Computed values

compound & space group & system & method & result & expt. \\
\hline
YCu6O8I & Fm-3m & - & Meep, on r2SCAN & wire-grid extinction ratio at 193 nm 53.0 dB; wire-grid transmittance at 193 nm 28 % & - \\
chalcopyrite MgSiP2 & - & - & r²SCAN & formation energy -0.5 eV per atom & - \\
Ag2WSe4 & I-42m & - & r2SCAN+rVV10 & density 6.38 g/cm³; energy above competing phases 94 meV/atom; cohesive energy 3.88 eV/atom & - \\
angelellite (Fe4O3(AsO4)2) & P-1 & - & r2SCAN+U & magnetisation 0.00 T; lead of parallel spins over the best other order -143 meV per magnetic atom & - \\
Ho2Mg3Ni2 & Cmmm & - & r²SCAN & formation energy -0.3 eV per atom & - \\
pyrite-type SnO2 & Pa-3 & (111) facet & r²SCAN & ionization potential 8.0 eV & SnO2 (rutile, P42/mnm): ionisation energy = 8.5 eV \\
MgHf3N4 & Pm-3m & - & derived from Eliashberg theory (on r2SCAN's linear response, with PBEsol's spin-orbit correction) & depairing current density without defects 17.8 MA/cm² & - \\
Mg2CdZnSe4 & I-42m & - & AMSET without the carriers' screening of phonons (r2SCAN's bands fitted to HSE06's, with spin-orbit coupling) & mobility of electrons at 900 K by AMSET 51 cm²/(V s); peak power factor with electrons at 900 K by AMSET 4.2 μW/(cm K²); Seebeck coefficient with 10¹⁹ electrons per cm³ at 900 K by AMSET -225 μV/K; peak figure of merit with electrons at 900 K for an assumed lattice 0.30; mobility of electrons at 900 K by AMSET along the second-best axis 52 cm²/(V s); rate at which polar phonons scatter electrons in the pure crystal at 900 K 165.3 per ps & - \\
Ni6AlGe & P4/mmm & - & r²SCAN & largest atomic moment 0.33 μB; magnetisation 0.17 T; size of the spin polarisation at Fermi level 73 %; lead of parallel spins over the best other order 12 meV per magnetic atom & - \\
Na3LaO3 & Pm-3m & - & PBEsol, with HSE06's band energies & acoustic phonons' share of the electrons' resistance, to the nearest 5% 0.00 %; momentum relaxation time of electrons 21 fs; electron mobility from full matrix elements, along the best axis 82 cm²/(V s); size of the Seebeck coefficient with 10¹⁸ electrons per cm³, by that model 340 μV/K; electrons' density-of-states mass on HSE06's bands 0.44 mₑ; weighted electron mobility, the mobility times the density-of-states mass to the power 3/2 24 cm²/(V s) & - \\
Sc3IrO6 & R-3 & (0001) facet & r²SCAN & surface energy 1.4 J/m² & - \\
TiFeCoAl & F-43m & - & r2SCAN+rVV10 & density 6.63 g/cm³; energy above competing phases -21 meV/atom; cohesive energy 5.12 eV/atom & - \\
CrP3O9 & Cc & - & HSE06, on the structure from r2SCAN+U & electronic permittivity 2.75 & - \\
Pb2Ti3O8 & C2/m & - & G0W0@r2SCAN (with r2SCAN's spin-orbit coupling added) & calculated least direct gap by G0W0 with spin-orbit coupling 3.35 eV; calculated excess of the least direct gap over the band gap by G0W0 with spin-orbit coupling 0.21 eV & - \\
Ba3Sn2O7 & I4/mmm & - & Boltzmann equation in r2SCAN & share of the lattice thermal conductivity that is tunnelling between modes at 300 K by the Boltzmann equation in r2SCAN 5.46 %; ratio of the best direction's lattice thermal conductivity to the worst's at 300 K by the Boltzmann equation in r2SCAN 1.87; lattice thermal conductivity in r2SCAN at 300 K in the worst direction 3.35 W/(m K); mean width of the phonons, as a share of their frequency, at 300 K by the Boltzmann equation in r2SCAN 2.36 %; mean lattice thermal conductivity at 300 K by the Boltzmann equation in r2SCAN 5.29 W/(m K) & - \\
SiSeS & P2_1/c & - & r2SCAN+D4 & shear modulus 9 GPa; Young's modulus 22 GPa & - \\